First-principles data

At the vdW-DF2 level, a neutral Pb monovacancy (V_Pb) (next to 1 S) in ordered PbS0.25Se0.25Te0.5 (Pm) (cell size N_atoms = 32) shows a calculated widest band gap in the vicinity of the Fermi level of 0.423 eV and a calculated energy separation between the highest filled and lowest empty states of 0.000 eV. At the PET-OMat-S (machine-learned potential) level, Co4IrPtCu4Al6 (Fmm2) shows a volume per atom of 12.5 A^3/atom. Experimentally, CrF2O2 (P21/c) has a = 5.655, b = 4.853, c = 9.116 Å (single crystal, 153 K, single-crystal X-ray diffraction, on the paper's own axes). At the r2SCAN+rVV10 level, CrF2O2 (P2_1/c) (remark: doubtful: a label or description may not fit the structure that was computed) shows a unit-cell parameter a of 7.912 angstrom, a unit cell dimension b of 4.228 angstrom and a unit-cell parameter c of 8.211 angstrom. According to r2SCAN, the (001) surface plane of Ca-Mg-Au compound CaMg4Au2 (P4_2/mnm) (4.4 Å slab) has an electronic density of states near the Fermi level (within about 0.2 eV) of 0.461 states/eV per atom. At the PET-OMat-S (machine-learned potential) level, substitutional In on the Mg site (In_Mg) in Mg-Zr-Al compound MgZr6Al (P4/mmm) (1/4 substitution) shows a substitution energy of -1.15 eV. According to PBEsol, substitutional P on the C site (P_C) (site 3 of 3) in titanium vanadium aluminum carbide Ti3VAl2C2 (P-3m1) (8.33% P substitution) has an electronic density of states near the Fermi level (within about 0.4 eV) of 0.485 states/eV per atom. At the PBEsol level, Cs3Bi2Cl9 (P321) shows a unit-cell parameter a of 7.616 angstrom and a unit-cell parameter c of 9.414 angstrom. At the HSE06 level, substitutional P on the N site (P_N) (next to 6 Hf) in hafnium titanium vanadium nitride Hf2Ti2VN5 (R-3m) (20% P substitution) shows an electronic density of states near the Fermi level (within about 0.4 eV) of 0.400 states/eV per atom. According to r2SCAN, a neutral Zn vacancy (4-fold site) in Zn2GeSiN4 (Pm) (32-atom cell) has an average outward relaxation of the first-neighbor shell around the defect of 0.056 angstrom and a displacement d_max of the most displaced host atom of 0.141 angstrom. According to WC, Fe6Ge2Si (P-62m) has a ΔE_f of -0.21 eV atom⁻¹. At the optB88-vdW level, AsBaF(110) (Cmcm) (8.5 Å slab) shows an E_vac − E_F of 2.28 eV. According to r2SCAN, the (10-10) surface plane of scandium hafnium nitride ScHf2N3 (P-3m1) (5.5 Å slab) has an electronic density of states near the Fermi level (within about 0.2 eV) of 0.343 states/eV per atom. According to r2SCAN+rVV10, a neutral Li interstitial defect (Li_i) in lanthanum scandium iron oxide La2ScFeO6 (P-1) (cell size N_atoms = 30) (remark: not the ground state) has a net spin magnetic moment per cell of 14 Bohr magnetons and a largest single-site spin moment (m_max) of 3.894 Bohr magnetons. According to r2SCAN, La4PtNi2Pd (Pmm2) has a ΔE_f of -0.65 eV atom⁻¹. According to vdW-DF-cx, a neutral Ir monovacancy (V_Ir) in CaGeIr2Si (I4mm) (25-atom cell, chemical potentials of the pure elements) (remark: doubtful: it includes the strain energy of another functional's geometry) has a defect formation enthalpy ΔH_f of 1.86 eV. At the PBEsol level, substitutional Zn on the Ni site (Zn_Ni) (12-fold site) in lanthanum zirconium nickel boride LaZrNi8B2 (P6/mmm) (1/24 substitution) shows an electronic density of states near the Fermi level (within about 0.4 eV) of 0.622 states/eV per atom. At the rev-vdW-DF2 level, substitutional Al on the Te site (Al_Te) (6-fold site) in O9Te4 (R-3) (1/8 substitution) shows a net spin magnetic moment per cell of 0.999 Bohr magnetons and a largest single-site spin moment (m_max) of 0.216 Bohr magnetons. According to HSEsol, substitutional Bi on the P site (Bi_P) in tantalum phosphide TaP (I4_1md) (1/18 substitution) has a calculated energy separation between the highest filled and lowest empty states of 0.000 eV. At the MACE-MPA-0 (machine-learned potential) level, the Sr-Mg-In compound SrMg6In2 (P4/mmm) shows a volume per atom of 26.0 A^3/atom. At the HSE06 level, a (100)-oriented slab of C4Hf5N (around 11 Å thick, {310} surface in the parent cubic setting) shows a calculated E_g of 0.00 eV. At the HSE06 level, the Hf-W compound Hf5W (Cmmm) shows an electronic density of states near the Fermi level (within about 0.4 eV) of 0.755 states/eV per atom. According to TM, Ag substituting for Bi in rhombohedral Bi (R-3m) (1 in 32) (remark: doubtful: it includes the strain energy of another functional's geometry) has a substitution energy of 1.23 eV. At the r2SCAN level, the W-Ga compound WGa4 (Im-3m) shows a unit-cell parameter a of 5.844 angstrom. According to PBEsol, ZrCoNiSn (F-43m) has an electronic density of states near the Fermi level (within about 0.4 eV) of 0.911 states/eV per atom. At the r2SCAN level, As substituting for P in YFe2GeP (I4mm) (1 in 5) shows a unit-cell parameter a of 3.917 angstrom, a unit-cell parameter c of 9.696 angstrom, an average of the 4 shortest interatomic distances from the doping site of 2.281 angstrom and a relative variation of the volume per atom of 1.297 %. At the MACE-MPA-0 (machine-learned potential) level, neutral antisite Cd on the Zn sublattice (Cd_Zn) (site 3 of 3) in ordered Mg0.2Cd0.2Zn0.6O (Cm) (30-atom cell, chemical potentials of the pure elements) shows a defect formation enthalpy ΔH_f of 1.01 eV. According to HSE03, the (110) surface plane of silver lead bromide Ag2PbBr4 (C2/m) (4.2 Å slab) (remark: doubtful: it includes the strain energy of another functional's geometry) has a γ_surf of 0.17 J/m^2. According to PBEsol, AsSc5Se4 (Immm) has a min. optical phonon freq. at Γ (imag. as negative) of 70.65 cm-1. When bulk Al2Ru (Fddd) is measured, the band gap is 0.3 eV (polycrystal, 95% dense, Arrhenius fit of resistivity above 500 K). At the TASK level, TiSi2-type Al2Ru(001) (6.6 Å slab) shows a calculated E_g of 0.00 eV. At the HSE06 level, neutral antisite Te on the Se sublattice (Te_Se) (site 3 of 3) in Pb7S3Se3Te (P1) (cell size N_atoms = 28) shows a calculated widest band gap in the vicinity of the Fermi level of 0.833 eV and a calculated energy separation between the highest filled and lowest empty states of 0.833 eV. According to LDA, substitutional Si on the Ge site (Si_Ge) (9-fold site) in Ge3O2Sc4Y2 (I4/mmm) (16.7% Si substitution) has an electronic density of states near the Fermi level (within about 0.4 eV) of 0.529 states/eV per atom. At the HSE06 level, the V-W-Fe compound V2WFe (Fm-3m) shows an electronic density of states near the Fermi level (within about 0.2 eV) of 0.204 states/eV per atom and an average band velocity magnitude at E_F of 3.957 10⁵ m/s.